Simulation summary

DFT (LDA) predicts that MgZn3S4 (space group C2/m) (remark: doubtful: it includes the strain energy of another functional's geometry) has a ΔE_f of -0.85 eV atom⁻¹.

In experiments on CaP2O6 (amorphous), the formation enthalpy is -587 kcal/mol (298 K, glassy). DFT (r2SCAN) predicts that calcium metaphosphate (space group C2/m) has a ΔE_f of -2.50 eV atom⁻¹.

DFT (r2SCAN) predicts that La2AgAu (space group Amm2) has a ΔE_f of -0.58 eV atom⁻¹.

DFT (PBEsol) gives Al5Sn (space group Cmmm) a ΔE_f of 0.08 eV atom⁻¹.

SCAN gives CaZnP (space group C2/m) (remark: doubtful: it includes the strain energy of another functional's geometry) a ΔE_f of -0.87 eV atom⁻¹.

rVV10 gives Ge4TeSSe6 (space group P3m1) a ΔE_f of -0.07 eV atom⁻¹.

hybrid DFT (HSE06) gives AgCuZnPbSe4 (space group I-4) a ΔE_f of -0.40 eV atom⁻¹.

In experiments on PtSn (P63/mmc), the formation enthalpy is -117.2 kJ/mol (298 K, direct calorimetry). PET-OMat-S (machine-learned potential) gives hexagonal PtSn a ΔE_f of -0.58 eV atom⁻¹.

SCAN+rVV10 predicts that MoPd3 (space group I4/mmm) has a ΔE_f of -0.06 eV atom⁻¹.

GAM gives Sn3InO (space group Pm-3m) a ΔE_f of -0.25 eV atom⁻¹.

BEEF-vdW gives Ta3Al5 (space group Cmmm) (remark: doubtful: it includes the strain energy of another functional's geometry) a ΔE_f of -0.23 eV atom⁻¹.

SevenNet-0 (machine-learned potential) gives CsCdHgGaSe4 (space group C2) a ΔE_f of -0.64 eV atom⁻¹.

hybrid DFT (HSE06) gives Sn3Si6C (space group Imm2) a ΔE_f of 0.39 eV atom⁻¹.

SCAN gives KInTe2 (space group I-4m2) (remark: doubtful: it includes the strain energy of another functional's geometry) a ΔE_f of -0.77 eV atom⁻¹.

SevenNet-l3i5 (machine-learned potential) gives Ag2ZrF6 (space group P-31m) a ΔE_f of -2.56 eV atom⁻¹.

DFT (LDA) gives Ca2AgCd (space group P4/mmm) a ΔE_f of -0.33 eV atom⁻¹.